YB12 (Fm-3m): calculated and measured properties

Band gap: expt.: 0 eV (a metal, no gap) | calculated: SCAN 0.00 eV; rSCAN 0.00 eV; r²SCAN+rVV10 0.00 eV; revPBE 0.00 eV; DFT (r2SCAN) 0.00 eV; DFT-PBEsol 0.00 eV; optB86b-vdW 0.00 eV; DFT (LDA) 0.00 eV; DFT-PBE 0.00 eV; hybrid DFT (HSE06) 0.00 eV; PBEsol+SOC 0.00 eV; OFR2 0.00 eV; RPBE 0.00 eV; r²SCAN-L 0.00 eV
Lattice constant a: expt.: 7.505 Å (powder X-ray diffraction); 7.506 Å (UB12 type); 7.5 Å (cubic D2f); 7.502 Å (cubic) | calculated: DFT-PBE 7.49 Å; DFT-PBEsol 7.457 Å; DFT (r2SCAN) 7.49 Å
Superconducting temperature: expt.: 4.7 K | calculated: anisotropic Eliashberg theory in r²SCAN 0 K; DFT (r2SCAN) 0 K; isotropic Eliashberg theory in r²SCAN 0 K
Volume: expt.: 8.11 Å³/atom (diffraction) | calculated: PET-MAD-S 1.6 (machine-learned potential) 8.049 Å³/atom; r²SCAN+D3(BJ) 7.999 Å³/atom; PET-OMAD-S (machine-learned potential) 7.98 Å³/atom; hybrid DFT (HSE06) 8.002 Å³/atom; optB86b-vdW 8.085 Å³/atom; r²SCAN+rVV10 8.06 Å³/atom; rSCAN 8.035 Å³/atom; SevenNet-0 (machine-learned potential) 8.111 Å³/atom; OFR2 8.126 Å³/atom; PBEsol+SOC 7.977 Å³/atom; DFT (r2SCAN) 8.08 Å³/atom; DFT-PBE 8.082 Å³/atom; DFT-PBEsol 7.975 Å³/atom; r²SCAN-L 8.062 Å³/atom
Debye temperature: expt.: 1040 K (cubic, approximate); 1064 K | calculated: PET-MAD-S 1.6 (machine-learned potential) 1261 K; DFT-PBEsol 1257 K; DFT (r2SCAN) 1274 K
Thermal expansion at 300 K: expt.: 6.6 10⁻⁶/K | calculated: r²SCAN, quasi-harmonic to first order 3.9 10⁻⁶/K; DFT-PBEsol 3.8 10⁻⁶/K; DFT (r2SCAN) 3.9 10⁻⁶/K; PBEsol, quasi-harmonic to first order 3.8 10⁻⁶/K